First-principles data

With DFT (PBEsol), we obtain for Mo2CaBaO8 (I-4) a volume of 14.6 Å³/atom. Calculations on Pd5Ag4 (C2/m) with DFT (PBEsol) yield a volume of 15.4 Å³/atom. With MACE-MPA-0+D3(BJ) (machine-learned potential), we obtain for ZnAu2SiSe4 (Pmn21) (-3% uniaxial strain parallel to [001]) a volume of 22.8 Å³/atom. With hybrid DFT (HSE06), we obtain for Li2GeBr4 (I4/mmm) a volume of 30.0 Å³/atom. With DFT (PBEsol), we obtain for In4AuNi7 (P-6m2) a volume of 14.3 Å³/atom. Calculations on rutile SnO2 (P42/mnm) with DFT (PBEsol) yield a volume of 12.2 Å³/atom. In the lab, SnO2 (P42/mnm) shows a volume of 11.97 Å³/atom (diffraction). With r²SCAN+D3(BJ), we obtain for C5H5NTe3 (P-1) (+2.4% equibiaxial strain in (001)) a volume of 15.3 Å³/atom. Calculations on B5P2As2Sb (R3m) with DFT (r2SCAN) yield a volume of 13.7 Å³/atom.